| compound | symmetry | case | method | remark | result | observed |
|---|---|---|---|---|---|---|
| Ir1 O2 | No. 136 | neutral O self-interstitial, 24-atom cell, O-rich | GGA-PBE | - | E_form 3.5 eV | - |
| Pd1 S2(100) surface | No. 61 | 8.3 Å film | PET-OMAD-S (machine-learned potential) | - | γ_surf 0.8 J/m² | - |
| K2NiF4-type Ba2PbO4 | - | - | GGA-PBEsol | - | lattice constant a 4.323 Å; unit-cell parameter c 13.26 Å; D_calc 7.317 g/cm3; avg. NN distance rNN 2.275 Å; shortest interatomic distance d_min 2.160 Å | a = 4.305, c = 13.273 Å (K2MgF4 type), density 7.34 g/cm³ (tetragonal) |
| Al1 N2 Sc1(001) surface | No. 141 | 8.3 Å film | GGA-PBE | - | calculated minimum direct energy gap 1.286 eV | - |
| HfWO4 | P4/mmm | neutral W-on-Hf antisite, 24-atom cell | GGA-PBEsol | - | average outward movement of the atoms coordinating the defect site -0.037 Å; largest displacement magnitude among host-lattice atoms 0.042 Å | - |
| Ba1 Mn1 O6 Sn1 Sr1 | No. 156 | - | SevenNet-l3i5 (machine-learned potential) | - | V/N 15 A^3/atom | - |
| As3 In5 P2 | No. 44 | - | PBE+D3(BJ) | - | V/N 28 A^3/atom | - |
| Cd1 I4 Mg1 | No. 12 | nanosheet, 4 layers | LDA | - | conduction band minimum below the vacuum level 4.3 eV | - |
| Co1 Mn1 Ni2 | No. 47 | - | MEAM (force field) | not the ground state | bulk modulus B0 182 GPa | - |
| P4 Sr3 | No. 9 | P-site Si (8-fold site), 1 in 16 | GGA-PBEsol | - | total magnetization of the cell 0.996 μ_B; largest single-site spin moment (m_max) 0.101 μ_B | - |
| diamond cubic Sn | - | - | r2SCAN+rVV10 | - | V/N 35 A^3/atom | volume 34.19 Å³/atom (diffraction) |
| Nb1 O4 Y1 | No. 4 | - | GGA-PBE | doubtful: it includes the strain energy of another functional's geometry | heat of formation -3.1 eV atom⁻¹ | - |
| Bi2 Sb2 Se1 Te5 | No. 6 | - | HSE06 | - | calculated minimum direct energy gap 0.289 eV | - |
| As1 Ga2 In1 Sb2(11-20) surface | No. 156 | 8.6 Å film | GGA-PBEsol | - | VBM depth below vacuum 4.7 eV | - |
| O7 Sc1 Si2 Y1 | No. 5 | Si-site Al, 1 in 6 | r²SCAN | - | total magnetization of the cell 1 μ_B; largest single-site spin moment (m_max) 0.541 μ_B | - |
| dhcp Co(10-10) surface | No. 194 | 8.6 Å film | GGA-PBE | - | γ_surf 2.3 J/m² | Co (phase not stated): mean surface energy 2.282 J/m² (high temperature, printed temperature unit doubtful) |
| θ-Al2O3 | C2/m | neutral F interstitial, 30-atom cell | GGA-PBE | - | largest displacement magnitude among host-lattice atoms 0.493 Å | - |
| CuAu-type NiPt(110) surface | - | 9.5 Å film | WC | - | DOS near EF (about ±0.2 eV) 1.560 states/eV per atom; spin polarization ratio near the Fermi energy -54.84 %; largest single-site spin moment (m_max) 0.802 μ_B | - |
| Al1 Ga1 Sb2(010) surface | No. 26 | 7.6 Å film | GGA-PBE | - | VBM depth below vacuum 4.7 eV | - |
| Cr4 Ni1 Se8 Zn1 | No. 216 | - | RPBE | doubtful: it includes the strain energy of another functional's geometry | formation energy referenced to the Fd-3m phases of NiCr2Se4 and ZnCr2Se4 9.274 meV/atom | - |
| Hg1 Se1 Te2 Zn2(100) surface | No. 44 | 4.3 Å film | HSE06@PBE | - | conduction band minimum below the vacuum level 3.4 eV | - |
| rhombohedral YOF | R-3m | - | GGA-PBE | - | calculated VBM–CBM gap 4.9 eV | band gap 7.2 eV (powder) |
| Hf1 Se8 Zr3 | No. 164 | - | GGA-PBEsol | doubtful: it includes the strain energy of another functional's geometry | heat of formation -1.3 eV atom⁻¹ | - |
| PdPt2Co3O6 | C2/m | (010) surface, 8.4 Å film | GGA-PBEsol | - | avg. NN distance rNN 1.887 Å; extent of the slab's atomic coordinates along the surface normal 6.989 Å; shortest interatomic distance d_min 1.823 Å | - |